Simulation summary

| crystal | symmetry | case | method | remark | result | lab value |
|---|---|---|---|---|---|---|
| zinc-blende ZnSe | F-43m | - | AM05+U | - | hole mass (harmonic mean over directions) 0.286 m_e | hole mass 0.6 m_e (zincblende) |
| tetragonal Li2InGaTe4 | I-4 | - | PBEsol | - | calculated band gap 1.60 eV | - |
| zinc-blende indium antimonide | F-43m | - | SCAN | - | calculated band gap 0.00 eV | band gap 0.18 eV (zincblende, 298 K) |
| trigonal YInN2 | P3m1 | - | MACE-MPA-0 (machine-learned potential) | - | elastic constant C44 45.47 GPa; Poisson's ratio (Hill average) 0.325; longitudinal speed of sound in a polycrystal 5.508 km/s; transverse speed of sound in a polycrystal 2.806 km/s; elastic Debye temperature 362.1 K | - |
| zinc-blende gallium arsenide | - | sheared by +0.75% between the [110] and [001] axes | HSEsol | - | calculated smallest direct gap 1.159 eV | unstrained GaAs (sphalerite, F-43m): band gap 1.43 eV (at Γ) |
| hexagonal niobium diboride | - | pressurized to 8 GPa | PET-OMAD-S (machine-learned potential) | - | bulk modulus 261 GPa | - |
| Hf2Li | I4/mmm | - | r2SCAN | - | resistivity times mean free path, ρλ (mean over directions) 17.68 10⁻¹⁶ Ω m²; resistivity times mean free path, ρλ (in the basal plane) 17.25 10⁻¹⁶ Ω m²; resistivity times mean free path, ρλ (along c) 18.61 10⁻¹⁶ Ω m²; Poisson's ratio (Hill average) 0.244; longitudinal speed of sound in a polycrystal 3.016 km/s; transverse speed of sound in a polycrystal 1.754 km/s | - |
| cubic cadmium fluoride | - | (001) plane strained biaxially by -0.8% | AM05 | - | volume 13.2 Å³/atom | unstrained CdF2 (Fm-3m): volume 13.03 Å³/atom (diffraction) |
| c-boron arsenide | - | pressurized to 4 GPa | PBEsol | - | bulk modulus 155 GPa | BAs (cubic, F-43m) at ambient pressure: bulk modulus 148 GPa |
| rhombohedral GeSiC2 | R3m | - | GFN1-xTB (tight binding) | - | hole mass (harmonic mean over directions) 0.475 m_e | - |
| wurtzite CdSe | P63mc | - | MS2 | doubtful: it includes the strain energy of another functional's geometry | energy of formation -0.58 eV/atom | formation enthalpy -34.6 kcal/mol (wurtzite, 298 K) |
| ScGaN2 | P3m1 | +1% biaxial strain in the (0001) plane | PBE | doubtful | hole mass (harmonic mean over directions) 1.498 m_e | - |
| CuAl2 | P-3m1 | - | PBEsol | - | bulk modulus 104 GPa | CuAl2 (I4/mcm): bulk modulus 117 GPa (powder, equation of state fit) |
| trigonal Ni2Ga3 | P-3m1 | (0001) plane strained biaxially by +2% | LDA+SOC | - | density of states within about 0.2 eV of the Fermi level 0.295 states/eV per atom | - |
| trigonal Al2PAs | P3m1 | (11-20) plane strained biaxially by +2.4% | HSE06 | - | calculated band gap 2.13 eV | - |
| half-Heusler HfNiSi | - | - | PBE | - | bulk modulus 152 GPa | - |